In the lab, ZnP2 (P41212) shows a smallest direct gap of 2.46 eV (optical spectra). Within M05-2X, ZnP2 (Pna21) is found to have a calculated minimum direct band gap of 4.539 eV.
Within SevenNet-0 (machine-learned potential), Cs2S2Se (Cmc21, orthorhombic) is found to have a frequency of the lowest Γ-point optical mode (negative values denote imaginary frequencies) of 23.12 1/cm.
Within DFT (PBEsol), BiNb2SbTi2 (I4mm, tetragonal) is found to have a ΔHf of -0.12 eV per atom.
Within DFT-LDA, GeC (P63/mmc) (-1.2% uniaxial strain along [0001]) is found to have an E(ε) − E(0) of 0.645 meV/atom and an applied uniaxial stress (σ > 0 for tension) of -0.392 GPa.
When unstrained Ag3AsO4 (P-43n) is measured, the band gap is 1.6 eV (powder). Ag3AsO4 (P-43n, cubic) ((001) plane strained biaxially by -1%) was studied in HSE06 hybrid DFT (remark: doubtful), where its calculated band gap equals 1.19 eV.
CaSn2S3 (I4/mmm) was studied in TASK, where its calculated band gap equals 0.82 eV.
L12 Co3V was studied in r2SCAN+SOC, where its average DOS within approximately ±0.2 eV of the Fermi level equals 0.662 states/eV per atom.
Measurements on unstrained MgSe (zincblende, F-43m) find a band gap of 4.0 eV. zinc-blende MgSe (F-43m) (+3% biaxial strain in the (001) plane, other dimensions held) was studied in DSH, where its calculated minimum direct band gap equals 4.178 eV and its median optical transition energy equals 7.895 eV.
MoNb3CrN5 (Imm2) was studied in SevenNet-l3i5 (machine-learned potential), where its ΔHf equals -0.64 eV per atom.
Within DFT (PBEsol), GdI3O9 (P21/c, monoclinic) is found to have a net spin moment of 0.54 μ_B/atom.
B2PdPt5 (Immm, orthorhombic) was studied in HISS, where its calculated band gap equals 0.00 eV.
Within DFT (PBEsol), CaCoY (Cmcm, orthorhombic) (FM spin arrangement) is found to have an average DOS within approximately ±0.4 eV of the Fermi level of 1.205 states/eV per atom, a spin polarization near EF of -10.91 % and a maximum spin magnetic moment on a single atom of 0.268 μB.